DFT results

At the HSE06 level, rock salt PbSe (110) (slab thickness = 4.4 Å) shows a theoretical bandgap of 2.2 eV. As measured, bulk PbSe (halite, Fm-3m) has a band gap of 0.26 eV (298 K). At the r2SCAN level, the (11-20) surface of In3Ga2P2As3 in R3m (4.1 Å film) shows a theoretical bandgap of 2.0 eV. According to PBEsol, LiZn3 (0001) in P63/mmc (slab thickness = 8.6 Å) has a theoretical bandgap of 0.0 eV. At the PBEsol level, 2H-CSi (11-20) in P63mc (d_slab = 7.7 Å, hydrogen termination) shows a theoretical bandgap of 2.9 eV. Measurements on bulk CSi (2H, P63mc) find a band gap of 3.3 eV (indirect). According to PBEsol, a (010) surface slab of IIn (t ≈ 12 Å, outermost In atoms replaced with K) has a theoretical bandgap of 1.3 eV. According to HSE06@PBE, alpha-CdO4S (100) in Pmn21 (slab thickness = 6.5 Å) has a theoretical bandgap of 4.9 eV. At the PBE level, Al5Cu (001) in P2/m (slab thickness = 20.0 Å) shows a theoretical bandgap of 0.0 eV. At the HSE03 level, In2GaP2As in P3m1 shows a theoretical bandgap of 0.6 eV. According to LDA, AsGa2In4P2Sb3 in P1 has a theoretical bandgap of 0.0 eV. According to rev-vdW-DF2, chalcopyrite ZnSnAs2 in I-42d has a theoretical bandgap of 0.0 eV. Experimentally, it has a band gap of 0.65 eV. At the PBE0@PBE level, a (110) film of LiSi2N3 (about 9 Å thick (on the ordered crystal's own axes), with Ag for the outermost Li) shows a theoretical bandgap of 4.0 eV. According to LDA, ordered CaSe0.5Te0.5 in R-3m has a theoretical bandgap of 1.4 eV. According to HSE06, the (110) surface of beta-HgS in F-43m (16.7 Å film) has a theoretical bandgap of 1.0 eV. When HgS (F-43m) is measured, the optical gap is 0.54 eV (film, absorption edge from transmission and reflection). At the PBE0@PBE level, rock salt PbTe shows a theoretical bandgap of 1.7 eV. As measured, PbTe (Fm-3m) has a band gap of 0.32 eV (298 K). At the rVV10 level, GaTi2 in P63/mmc shows a theoretical bandgap of 0.0 eV. According to revPBE, Fe4Ni (100) in C2/m (slab thickness = 5.7 Å) has a theoretical bandgap of 0.0 eV. At the PBE0@PBE level, an atomically thin sheet of InTe in R3m (2L) shows a theoretical bandgap of 2.0 eV. Measurements on InTe (P63/mmc) find a band gap of 1.8 eV (film, 2 layers, scanning tunnelling spectroscopy). According to PBE0@PBE, S2Zr (010) in P21/c (slab thickness = 9.5 Å) has a theoretical bandgap of 2.4 eV. As measured, bulk S2Zr (P-3m1) has a band gap of 1.82 eV. At the RPBE level, As2Co2Sr (101) in I4/mmm (slab thickness = 7.5 Å) shows a theoretical bandgap of 0.0 eV. According to revPBE+D3(BJ), CsKAgSbCl6 in F-43m has a theoretical bandgap of 1.4 eV. According to HSE06@PBE, Al2PSb in P3m1 has a theoretical bandgap of 0.8 eV. At the HSE06@PBE level, GaO3Y in R-3c shows a theoretical bandgap of 5.3 eV. At the PBE level, a (10-10) surface slab of GaN (t ≈ 11 Å, outermost Ga atoms replaced with Sc) shows a theoretical bandgap of 1.3 eV. According to PBE0@PBE, ordered In0.5Al0.5P in Pmn21 has a theoretical bandgap of 2.7 eV. Measurements on In0.5Al0.5P (zincblende random alloy, F-43m) find a smallest direct gap of 2.6 eV (film, low-temperature optical absorption). According to HSE06, the (100) surface of ZrGeO4 in I-4m2 (3.8 Å film) has a theoretical bandgap of 5.0 eV. According to HSE06, ordered Cd0.2Hg0.8S (100) in Imm2 (slab thickness = 8.3 Å) has a theoretical bandgap of 1.7 eV. According to HSE06@PBE, a sheet of HSnPO3 in Cc (2 layers) has a theoretical bandgap of 4.6 eV. At the r2SCAN level, a sheet of α-TiCl3 in R-3 (1 layer) shows a theoretical bandgap of 0.6 eV. At the PW91 level, PdPtTe4 in P21/c shows a theoretical bandgap of 0.0 eV. At the AM05 level, Hf8B3NO4 in R-3m shows a theoretical bandgap of 0.0 eV. At the HSE06@PBE level, the (001) surface of MgHf2O5 in Cmcm (5.2 Å film) shows a theoretical bandgap of 4.8 eV. According to r2SCAN+rVV10, Al2BN3 in Amm2 has a theoretical bandgap of 3.1 eV.